Sr2SnS4 (No. 40); PBE; lattice parameter a 10.12 angstrom; lattice constant b 10.53 angstrom; unit cell dimension c 7.323 angstrom [lab value: a = 9.977, b = 10.311, c = 7.243 Å (powder X-ray diffraction, on the paper's own axes)]
SnHgSe2 (Cm), sheet, 3 layers; PBE+D3; electron affinity 4.7 eV
Hg4ZnS5 (R3m), (11-20) surface, 6.2 Å film; PBE; electron affinity 4.6 eV
MoSSe (No. 187), Bi substituting for Mo (Bi_Mo) (next to 6 Se), 1-in-8 replacement; GFN1-xTB (tight binding) (remark: doubtful: it relaxed to a cell whose proportions differ from the given one's by over 8%); calculated gap between the highest occupied and lowest unoccupied levels 0.000 eV
Mg6N2PSb (No. 123), O substituting for N (O_N), 25% O-doped; PBE+D3; calculated max. energy gap near EF 0.922 eV; calculated gap between the highest occupied and lowest unoccupied levels 0.000 eV
HfTi2N3 (No. 139), (110) surface plane, 8.7 Å thin film; WC; calculated E_gap 0.0 eV
InAlN2 (I-42d), (110) surface, 6.6 Å film; LDA; electron affinity 4.5 eV
Fe8CN (Fm-3m); PBE (remark: doubtful); net magnetic moment μ 1.9 μ_B/atom